Compound; Space group; System; expt.; Theory; Remark; Result
Al2 As1 P1; #5; -; -; HSE; -; "computed width of the largest electronic gap close to EF 2.078 eV; computed energy of the lowest unoccupied state relative to the highest occupied state 2.078 eV"
CsC2N5; C2/c; B substituting for C (2-fold site), 1 in 8; -; HSE; doubtful: it relaxed to a cell whose proportions differ from the given one's by over 8%; "computed width of the largest electronic gap close to EF 3.450 eV; computed energy of the lowest unoccupied state relative to the highest occupied state 2.374 eV; net spin magnetization integrated over the cell 1 Bohr magnetons; maximum atom-resolved spin moment 0.373 Bohr magnetons"
Au1 Ba1 Gd1 Se3; #63; neutral Se vacancy (VSe) (next to 2 Au, 2 Ba and 2 Gd), 36-atom simulation cell; -; HISS; doubtful: the step to a band edge, which was taken from another method's bands, may not hold here; "computed width of the largest electronic gap close to EF 2.396 eV; computed energy of the lowest unoccupied state relative to the highest occupied state 2.396 eV"
Sn3Ge13; Cm; Si substituting for Sn (site 3 of 3), 1 in 6; -; PBEsol0; -; "computed width of the largest electronic gap close to EF 0.503 eV; computed energy of the lowest unoccupied state relative to the highest occupied state 0.503 eV"
B1 O3 Tl3; #176; B-site Ga (GaB), 1/4 substitution; -; mBEEF; -; "computed width of the largest electronic gap close to EF 1.337 eV; computed energy of the lowest unoccupied state relative to the highest occupied state 1.337 eV"
Tl2SiSe3; P-1; I substituting for Se (site 3 of 3), 16.7% I; undoped Tl2SiSe3 (phase not stated): band gap 2.1 eV; DFT-LDA; -; "computed width of the largest electronic gap close to EF 0.995 eV; computed energy of the lowest unoccupied state relative to the highest occupied state 0.000 eV"
Mg3Zn4S5Se2; R3m; neutral Cu interstitial, 42-atom cell; -; r²SCAN; -; "computed width of the largest electronic gap close to EF 2.198 eV; computed energy of the lowest unoccupied state relative to the highest occupied state 0.000 eV"
thortveitite-type In₂Si₂O₇; -; -; -; DD-RSH-CAM; -; "computed width of the largest electronic gap close to EF 6.678 eV; computed energy of the lowest unoccupied state relative to the highest occupied state 6.678 eV"
Al7 As4 P3; #1; -; -; DD-RSH-CAM; -; "computed width of the largest electronic gap close to EF 2.176 eV; computed energy of the lowest unoccupied state relative to the highest occupied state 2.176 eV"
Hf1 S8 Ti2 Zr1; -; Ti-site Sb (SbTi) in a sheet, 1/6 substitution; -; HSE; -; "computed width of the largest electronic gap close to EF 0.542 eV; computed energy of the lowest unoccupied state relative to the highest occupied state 0.000 eV"
cubic perovskite RbNiF₃; -; neutral Ni vacancy (VNi), 30-atom simulation cell; -; HSE; doubtful: a hybrid seldom loses a moment, so this one has probably kept a false state from its start; "computed width of the largest electronic gap close to EF 2.835 eV; computed energy of the lowest unoccupied state relative to the highest occupied state 0.000 eV; net spin magnetization integrated over the cell 0.000 Bohr magnetons; maximum atom-resolved spin moment 1.763 Bohr magnetons"
Cd5HgSe3Te3; P3m1; neutral Se vacancy (site 2 of 3), 36-atom cell; -; HSEsol; -; "computed width of the largest electronic gap close to EF 0.603 eV; computed energy of the lowest unoccupied state relative to the highest occupied state 0.603 eV"
Pb4 S4 Se3 Sn3; #8; neutral S vacancy (VS) (site 4 of 4), 42-atom simulation cell; -; HSE; doubtful: the cells may differ in a second way, such as a distortion that only some of them made, so their differences needn't come from the stated change; "computed width of the largest electronic gap close to EF 0.234 eV; computed energy of the lowest unoccupied state relative to the highest occupied state 0.234 eV"
O8 Pb1 Zr3; #121; neutral O vacancy (VO) (3-fold site), 24-atom simulation cell; -; GW (G₀W₀@r2SCAN); -; "computed width of the largest electronic gap close to EF 2.620 eV; computed energy of the lowest unoccupied state relative to the highest occupied state 2.620 eV"
3R-CuGaO₂; -; Ga-site Mo (MoGa), dopant: Mo, 14.3%; undoped CuGaO2 (R-3m): band gap 2.55 eV (powder, optical absorption); HSE; -; "computed width of the largest electronic gap close to EF 1.894 eV; computed energy of the lowest unoccupied state relative to the highest occupied state 1.894 eV; net spin magnetization integrated over the cell 3 Bohr magnetons"
F3 H1 Li4; #221; F-site O (OF), 1/12 substitution; -; TASK; -; "computed width of the largest electronic gap close to EF 9.574 eV; computed energy of the lowest unoccupied state relative to the highest occupied state 0.156 eV"